Computed values

Sc2InN3 in P-3m1 (+3% biaxial strain in the (0001) plane) was studied in GW (G0W0 from PBE), where its calculated lowest direct band-gap energy E_dir equals 3.355 eV.
α-Si3N4 in P31c was studied in revPBE, where its calculated bandgap equals 4.7 eV. Measurements on Si3N4 (P31c) find an optical gap of 5.6 eV (powder, diffuse reflectance edge).
An isolated sheet of SSe₅Sn₃ (+2% in-plane biaxial strain) was studied in PBE (remark: doubtful), where its electron affinity χ equals 5.4 eV.
An isolated sheet of ordered Sn₀.₅Ge₀.₅Te was studied in LDA, where its calculated bandgap equals 0.7 eV.
Within PBEsol, cobalt nickel silicide (Co₃NiSi₄) in R3 (+3% (0001) biaxial strain, out-of-plane dimension fixed) is found to have a near-Fermi-level density of states (DOS, window half-width ≈ 0.2 eV) of 0.418 states/eV per atom.
ordered Cd₀.₅Hg₀.₅S in P-4m2 (sheared by +4.5% between the [110] and [001] axes) was studied in CHGNet 0.3.0+D3(BJ) (machine-learned potential), where its strain energy per atom equals 2.084 meV atom⁻¹ and its tangential stress equals 0.480 GPa.
Be₁₂Pt intermetallic in I4/mmm (under uniaxial strain of +1.5% in the [001] direction) was studied in CHGNet 0.3.0 (machine-learned potential) (remark: without LO-TO splitting), where its highest optical phonon frequency at Γ equals 647 1/cm.
Within r2SCAN, MgSn3O4 in Cm is found to have a calculated bandgap of 1.3 eV.
ordered HgS₀.₆Se₀.₄ in R3m was studied in PET-MAD-S 1.6 (machine-learned potential), where its ΔE_f equals -0.2 eV/atom.
TaCu intermetallic in R-3m (+0.75% (0001) biaxial strain) was studied in PBEsol, where its strain perpendicular to the (0001) plane equals -0.475 %.
An isolated sheet of ordered Mo₀.₅W₀.₅STe was studied in LDA, where its calculated lowest direct band-gap energy E_dir equals 1.521 eV.
Within vdW-DF-cx+U, zirconium oxide (ZrO₂) in Fm-3m is found to have a calculated lowest direct band-gap energy E_dir of 3.778 eV. When ZrO2 (monoclinic, P21/c) is measured, the smallest direct gap is 5.3 eV (electron energy loss spectroscopy).